Simulation summary

tetragonal Pb2TiSnO6 (space group P4/mmm), external pressure of 5 GPa by GGA-PBEsol => unit-cell parameter a 3.974 angstrom, unit-cell edge length c 7.899 angstrom, ρ 9.013 g/cm3, mean NN distance 2.114 angstrom, shortest bond length from Pb to its first coordination sphere 2.748 angstrom, distance from lead to the furthest atom in its first coordination sphere 2.856 angstrom
CuCdFeF6 (space group P-31c) by PBE+U => unit-cell parameter a 5.421 angstrom, unit-cell edge length c 9.669 angstrom
tetragonal KLaHf2O6 (space group P4/mmm) by GGA-PBEsol => unit-cell parameter a 4.061 angstrom, unit-cell edge length c 8.219 angstrom, ρ 7.730 g/cm3, mean NN distance 2.196 angstrom
rhombohedral B2NP (space group R3m), (0001) biaxial strain, ε = +1% by DFT-LDA => unit-cell parameter a 2.904 angstrom, unit-cell edge length c 14.30 angstrom, ρ 3.175 g/cm3, mean NN distance 1.680 angstrom, shortest bond length from P to its first coordination sphere 1.847 angstrom, distance from phosphorus to the furthest atom in its first coordination sphere 1.947 angstrom
orthorhombic Fe3CoNi8 (space group Pmmm) by GGA-PBEsol => unit-cell parameter a 3.472 angstrom, lattice parameter b 3.512 angstrom, unit-cell edge length c 10.40 angstrom, ρ 9.111 g/cm3, mean NN distance 2.449 angstrom, shortest bond length from Fe to its first coordination sphere 2.438 angstrom
rhombohedral GaInAsSb (space group R3m) by GGA-PBE => unit-cell parameter a 4.387 angstrom, unit-cell edge length c 21.48 angstrom, ρ 5.305 g/cm3, mean NN distance 2.590 angstrom
Ru2CoNiAl4 (space group R-3m) by GGA-PBEsol => unit-cell parameter a 4.119 angstrom, unit-cell edge length c 20.16 angstrom, ρ 7.195 g/cm3, mean NN distance 2.504 angstrom
rhombohedral Cs2FCl (space group R-3m) by r²SCAN => unit-cell parameter a 4.538 angstrom, unit-cell edge length c 22.92 angstrom, ρ 3.903 g/cm3, mean NN distance 3.162 angstrom, shortest bond length from Cl to its first coordination sphere 3.431 angstrom, distance from chlorine to the furthest atom in its first coordination sphere 3.431 angstrom
NbTa3Si4 (space group Pmmm), at 5 GPa by r²SCAN => unit-cell parameter a 3.533 angstrom, lattice parameter b 3.706 angstrom, ρ 10.18 g/cm3, mean NN distance 2.568 angstrom, shortest bond length from Ta to its first coordination sphere 2.560 angstrom, volumetric change -2.762 %
cubic CsI (space group Fm-3m), (111) biaxial strain, ε = +2% by GGA-PBEsol => unit-cell parameter a 7.665 angstrom, ρ 3.838 g/cm3, mean NN distance 3.832 angstrom, shortest bond length from Cs to its first coordination sphere 3.832 angstrom, distance from cesium to the furthest atom in its first coordination sphere 3.832 angstrom, strain along the (111) plane normal -2.783 % [experiment: unstrained CsI (CsCl type, Pm-3m): density = 4.51 g/cm³; unstrained CsI (β, rock-salt, Fm-3m): a = 7.66 Å]
monoclinic SnSi7 (space group P21/m), uniaxial strain ∥ [001]: -1.6% by DFT-LDA => unit-cell parameter a 6.855 angstrom, lattice parameter b 3.870 angstrom, unit-cell edge length c 12.86 angstrom, ρ 3.114 g/cm3, mean NN distance 2.357 angstrom, shortest bond length from Sn to its first coordination sphere 2.477 angstrom
NbW2MoSe8 (space group Pmm2) by r2SCAN+rVV10 => unit-cell parameter a 3.348 angstrom, lattice parameter b 13.02 angstrom, unit-cell edge length c 5.799 angstrom, ρ 7.808 g/cm3, mean NN distance 2.539 angstrom
orthorhombic NbMnP (space group Pnma), uniaxial strain ∥ [010]: -2% by GGA-PBE => unit-cell parameter a 6.233 angstrom, lattice parameter b 3.504 angstrom, unit-cell edge length c 7.214 angstrom, ρ 7.539 g/cm3, mean NN distance 2.386 angstrom, shortest bond length from Mn to its first coordination sphere 2.287 angstrom [experiment: NbMnP (Pnma): a = 6.182, b = 3.557, c = 7.219 Å (single crystal, 293 K, single-crystal X-ray diffraction, on the paper's own axes)]
trigonal W2Mo2S3Se5 (space group P3m1) by PBE+D3(BJ) => unit-cell parameter a 3.230 angstrom, unit-cell edge length c 24.99 angstrom, ρ 7.727 g/cm3, mean NN distance 2.469 angstrom
CdZnS2 (space group R3m), -3% biaxial strain in the (0001) plane by GGA-PBE => unit-cell parameter a 3.884 angstrom, unit-cell edge length c 20.24 angstrom, ρ 4.557 g/cm3, mean NN distance 2.385 angstrom, shortest bond length from S to its first coordination sphere 2.335 angstrom, distance from sulfur to the furthest atom in its first coordination sphere 2.533 angstrom
wurtzite AlN (space group P63mc), at 3 GPa by GGA-PBE => unit-cell parameter a 3.117 angstrom, unit-cell edge length c 4.996 angstrom, ρ 3.238 g/cm3, mean NN distance 1.895 angstrom, shortest bond length from Al to its first coordination sphere 1.895 angstrom, distance from aluminum to the furthest atom in its first coordination sphere 1.906 angstrom [experiment: AlN (cph, P63mc) at ambient pressure: a = 3.11, c = 4.965 Å; AlN (point group 6mm, P63mc) at ambient pressure: density = 3.26 g/cm³]